First-principles data

Y(OH)S (space group P21/m, no. 11) | r2SCAN meta-GGA | E_f: -2.28 eV per atom
Li2O (space group Fm-3m, no. 225) | r2SCAN meta-GGA | atomic volume: 8.0 A^3/atom; vs experiment: volume 8.19 Å³/atom (diffraction)
cubic perovskite RbPaO3 | r2SCAN meta-GGA | bulk elastic modulus: 143 GPa
CrTiTe4 (space group C2/m, no. 12) | r2SCAN meta-GGA | modulus of rigidity: 13 GPa | Young modulus: 32 GPa
SrZrP2 (space group R-3m, no. 166) | HSEsol | net spin moment: 0.00 Bohr magnetons per atom
LiY3Te4 (space group I4/mmm) | r²SCAN+rVV10 | modulus of rigidity: 32 GPa | Young modulus: 82 GPa
CuMg2IrO6 (space group R3) | r2SCAN meta-GGA | theoretical smallest valence-to-conduction band separation at the same k-point: 0.26 eV
CrFeSi2 (space group P21, no. 4) | r²SCAN, quasi-harmonic to first order | αV/3 at 300 K (r2SCAN): 11.1 ppm/°C | average linear thermal expansion coefficient from 300 to 1000 K calculated with r2SCAN: 12.35 ppm/°C | thermodynamic Gruneisen parameter γth at T = 300 K from the r2SCAN meta-GGA: 1.82 | constant-volume thermal pressure coefficient at 300 K from the r2SCAN functional: 5.58 MPa/K